Computed values

formula & space group & system & functional & remark & result & observed \\
\hline
MoWO$_6$ & Pm & - & rev-vdW-DF2 & - & ΔE relative to the P21/m ordered structure (0% unlike pairs) -1.550 meV/atom & - \\
WSnS4 & P-6m2 & - & LDA & - & formation energy from the elements -0.53 eV atom⁻¹ & - \\
InGa3N4 & Amm2 & -1% biaxial strain in the (010) plane & PBE & - & unit-cell parameter a 3.269 angstrom; cell parameter along the b axis 6.661 angstrom; c 9.287 angstrom; density ρ 6.241 g/cm3; nearest-neighbor distance averaged over all atoms 1.982 angstrom; minimum first-shell coordination distance d$_{min}$ of N 1.937 angstrom & - \\
Sn$_3$Si$_5$ & C2/c & -1.2% uniaxial strain along [100] & PET-OMat-S (machine-learned potential) & - & volume per atom 25.5 Å^3/atom & - \\
Zn$_5$CdO$_6$ & Cm & -0.8% uniaxial strain along [001] & PBEsol & - & volume per atom 12.5 Å^3/atom & - \\
Ca2TiMoO6 & P4/mmm & - & PBE & - & formation energy from the elements -2.73 eV atom⁻¹ & - \\
Sc$_2$MgC$_2$ & P-6m2 & -0.5% biaxial strain in the (0001) plane & revTPSS & - & volume per atom 15.6 Å^3/atom & - \\
In4Sb3P & P-43m & - & PET-OMAD-S (machine-learned potential) & - & arithmetic mean of the Voigt and Reuss shear moduli 19.75 GPa; aggregate Young's modulus Y (VRH) 52.00 GPa; second-order elastic constant C$_{11}$ 64.44 GPa; second-order elastic constant C$_{12}$ 38.53 GPa; second-order elastic constant C$_{44}$ 26.21 GPa & - \\
NiLa$_2$O$_4$ & Cmce & - & SevenNet-l3i5 (machine-learned potential) & not the ground state & volume per atom 13.9 Å^3/atom & volume = 13.47 Å³/atom (diffraction) \\
CoRu$_{11}$ & Pmm2 & - & SevenNet-0 (machine-learned potential) & - & volume per atom 13.8 Å^3/atom & - \\
SnGeSi$_2$O$_8$ & Immm & -2% uniaxial strain along [100] & PBE+D3 & - & calculated E$_g$ 2.75 eV & - \\
CdNa$_6$I$_8$ & Fm-3m & - & r²SCAN+D3(BJ) & - & arithmetic mean of the Voigt and Reuss shear moduli 9.96 GPa; aggregate Young's modulus Y (VRH) 24.87 GPa; second-order elastic constant C$_{11}$ 34.77 GPa; second-order elastic constant C$_{12}$ 7.35 GPa; second-order elastic constant C$_{44}$ 8.02 GPa & - \\
rhombohedral cadmium metatitanate & - & +2% biaxial strain in the (0001) plane, other dimensions held & PBEsol & - & lowest optical phonon frequency at Γ (imaginary shown as negative) 104.6 1/cm; mean electronic dielectric constant ε$_∞$ 5.826; mean long-wavelength refractive index 2.414; n$_e$ − n$_o$ -0.188 & - \\
Ge$_4$S$_2$SeTe & C2/m & - & MACE-MPA-0 (machine-learned potential) & - & lowest optical phonon frequency at Γ (imaginary shown as negative) -75.91 1/cm & - \\
Zn2SSe & P-4m2 & +2.25% biaxial strain in the (001) plane, other dimensions held & Stillinger-Weber (force field) & - & energy difference ΔE with respect to the unstrained lattice 11.52 meV/atom; direction-averaged in-plane stress σ$_{ip}$ (positive for tension) 3.678 GPa & - \\
YScGa2N4 & R-3m & - & LDA & - & electron effective mass m* 0.30 m_0 & - \\